- CN2Nb4 in No. 139: PW91 calculated energy gap 0.00 eV
- KNbO2S in No. 99, +3% biaxial strain in the (001) plane: HSE06@PBE calculated energy gap 3.34 eV
- HgTe in F-43m: revPBE+D3(BJ) polycrystalline shear modulus in the Voigt-Reuss-Hill approximation 10.79 GPa, E_VRH 29.77 GPa, C11 48.41 GPa, C12 37.38 GPa, C44 16.87 GPa, Voigt-Reuss-Hill Poisson ratio ν_VRH 0.379; vs lab value: shear modulus 14.7 GPa, Young's modulus 39.4 GPa (290 K, Hill average from single-crystal stiffnesses), C11 53.86 GPa (single crystal, 290 K, ultrasonic), C12 36.76 GPa (single crystal, 290 K, ultrasonic), C44 20.4 GPa (single crystal, 290 K), Poisson's ratio 0.35 (290 K, Hill average from single-crystal stiffnesses)
- InNSr in No. 131: PBE heat of formation -0.15 eV atom⁻¹
- Mo2N3W in No. 164, +2% uniaxial strain along [0001]: PET-OMat-S (machine-learned potential) V/N 10.2 Å^3/atom
- Y2CuO4 in I4/mmm, at 2 GPa: PET-OMat-S (machine-learned potential) V/N 12.4 Å^3/atom
- C5GeSi4Sn2 in No. 6: vdW-DF-cx average DOS within approximately ±0.4 eV of the Fermi level 0.095 states/eV per atom
- In2Al2As2SbP in Pm, -2% biaxial strain in the (100) plane: HSE06 calculated energy gap 1.00 eV
- TaNbO5 in P21/m, -3% biaxial strain in the (001) plane: PBE (remark: doubtful) harmonic mean of the directional hole effective masses 2.062 m_e
- ferroelectric orthorhombic hafnium(IV) oxide: PBE0@PBE calculated direct band gap 7.184 eV; vs lab value: HfO2 (phase not stated): smallest direct gap 5.9 eV
- In3GaS4 in I422: PET-OMAD-S (machine-learned potential) wavenumber of the lowest-lying optical phonon at the Brillouin zone centre (negative if imaginary) -58.68 1/cm
- AlInO5Zn2 in No. 194, +2% biaxial strain in the (0001) plane, other dimensions held: HSE06@PBE calculated energy gap 3.21 eV
- Sn3CO8 in C2: PBEsol (remark: without LO-TO splitting) ω_max(Γ) 1165 1/cm
- niobium monophosphide (NbP) in No. 194: PBE C13 143.3 GPa, C33 253.7 GPa, C44 80.68 GPa, Voigt-Reuss-Hill Poisson ratio ν_VRH 0.335, polycrystalline longitudinal elastic wave velocity vl 6.377 km/s, S-wave velocity of the polycrystalline material 3.176 km/s
- CoPd2NiGe4 in Pm, +1.5% uniaxial strain along [001]: AM05 average DOS within approximately ±0.2 eV of the Fermi level 0.311 states/eV per atom
- common salt (NaCl): PBE+D3(BJ) V/N 21.6 Å^3/atom; vs lab value: volume 22.19 Å³/atom (diffraction)
- silver cobaltite (AgCoO2) in No. 166, +0.75% uniaxial strain along [0001]: HSE06 calculated energy gap 2.67 eV
- NbSi4Ti3 in No. 47: SevenNet-l3i5 (machine-learned potential) wavenumber of the lowest-lying optical phonon at the Brillouin zone centre (negative if imaginary) -44.57 1/cm
- γ-molybdenum monocarbide, +1% uniaxial strain along [0001], other dimensions held: LDA wavenumber of the lowest-lying optical phonon at the Brillouin zone centre (negative if imaginary) 537.5 1/cm
- dibismuth triselenide (Bi2Se3) in No. 71: revPBE+D3(BJ) (remark: doubtful: it includes the strain energy of another functional's geometry) relative energy E_rel (reference: R-3m structure) 233.7 meV/atom
- Ta8Nb2Ge5 in C2/m: SevenNet-0 (machine-learned potential) V/N 18.0 Å^3/atom
- AgAl4Pd in No. 166, at 7.5 GPa: PBEsol average DOS within approximately ±0.2 eV of the Fermi level 0.326 states/eV per atom
- AgAuO8Re2 in No. 82: HSE06@PBE calculated energy gap 2.52 eV
- tungsten triselenide (WSe3) in No. 63: PET-OMAD-S (machine-learned potential) (remark: without LO-TO splitting) ω_max(Γ) 281 1/cm
- ZrTiO4 in Pmn21, +3% uniaxial strain along [100]: rigid-ion Morse (force field) ΔE vs. the undeformed cell 10.82 meV/atom, uniaxial stress σ (positive in tension) 5.851 GPa
- Mg2TiSiO6 in R3, +1.2% uniaxial strain along [11-20]: PBEsol V/N 9.3 Å^3/atom
- HfZrN2Br2, sheet, +3% uniaxial strain in its plane, at right angles to a shortest lattice vector: PBE harmonic mean of the directional hole effective masses 1.271 m_e
- KO6ScZr2 in No. 123: MACE-MPA-0 (machine-learned potential) V/N 14.1 Å^3/atom
- HfNTi in No. 65: PBE unit cell dimension a 7.036 Å, b-axis length 7.544 Å, unit-cell parameter c 3.152 Å, ρ_calc 9.543 g/cm3, average distance from each atom to its closest neighbor 2.140 Å
- AlB3N4 in No. 25, at 8 GPa: PBE+D3(BJ) unit cell dimension a 2.618 Å, b-axis length 5.642 Å, unit-cell parameter c 4.681 Å, ρ_calc 2.772 g/cm3, average distance from each atom to its closest neighbor 1.490 Å, minimum first-shell distance around Al 1.653 Å
- In2Sb2Se3Te3 in Imm2, -3% uniaxial strain along [001], other dimensions held: r2SCAN ΔE vs. the undeformed cell 5.693 meV/atom, uniaxial stress σ (positive in tension) -2.175 GPa
- rutile titanium(IV) oxide, -1.2% biaxial strain in the (001) plane: PBEsol (remark: doubtful) static k value 275.6; vs lab value: unstrained TiO2 (rutile, P42/mnm): static permittivity 173 (single crystal, along the principal crystal axis)